Simulation summary

r2SCAN+rVV10 run on BaAuSeF in Cmme finished: magnetic moment per atom = 0.00 Bohr magnetons per atom
r²SCAN run on Li₄Cl in I4₁/amd finished: ΔH_f = -0.66 eV/atom
r²SCAN run on TlFe₃Te₃ in P2₁/m finished: V/N = 24.4 Å³/atom [measured: TlFe3Te3 (P63/m): volume = 22.84 Å³/atom (diffraction)]
r²SCAN run on ScHfN2 in P63/mmc finished: minimum plasma energy over polarizations = 3.83 eV, planar-surface α_s = 60 %, −ε′/ε″ (633 nm) = 0.00, R(633 nm) = 28 %, difference in %R between polarizations (λ = 633 nm) = 1 points, second-highest principal plasma energy divided by the highest = 0.74
r²SCAN run on Ti₄In₂ON in P3̄m1 finished: magnetic moment per atom = 0.00 Bohr magnetons per atom
r²SCAN run on Hg3As2O6 in P-31m finished: computed energy band gap = 1.42 eV
PBEsol, Reuss's bound at 300 K run on PaIr₂P₂ in P3̄m1 finished: bulk modulus in the Reuss approximation at room temperature calculated with the PBEsol functional = 199 GPa
r2SCAN+rVV10 run on WPoOCl₆ in C2 finished: ΔH_f = -1.17 eV/atom
r2SCAN+rVV10 with independent particles and HSE06's gap run on K₂P₂S₆ in Immm finished: ion-clamped dielectric constant within the independent-particle approximation (IPA) = 4.44, difference in optical absorption threshold between polarizations = 0.37 eV, photovoltaic efficiency limit for an absorber thickness of 500 nm = 6.1 %, optical absorption coefficient α at 589 nm = 0.00 per μm
r2SCAN+rVV10 run on chalcopyrite ZnSnAs2 in I-42d finished: static dielectric constant = 15.7 [measured: static permittivity = 15.6 (300 K)]
DD-r2SCANH with spin-orbit coupling run on Ge₂(SH)₂S₃ in Fdd2 finished: computed energy band gap = 4.87 eV
rev-vdW-DF2 run on NaH₂Se(SeH) in Cc finished: magnetic moment per atom = 0.00 Bohr magnetons per atom
r2SCAN+U+rVV10 run on MnBr₂ in P3̄m1 finished: conduction-band effective mass = 1.56 mₑ
r²SCAN run on IO₃ in R3̄ (remark: without LO-TO splitting) finished: ω_max(Γ) = 694 cm^-1
r²SCAN run on Mg2Rh4TlSn in P4/mmm finished: volumetric mass density = 10.29 g/cm³, energy relative to the most stable decomposition products = -2 meV/atom, cohesive energy (E_coh) = 4.32 eV/atom, electronic DOS g(E_F) = 0.18 per eV per atom
r2SCAN+rVV10 run on Cd₃ZnAl₈Te₁₆ in P4̄ finished: magnetic moment per atom = 0.00 Bohr magnetons per atom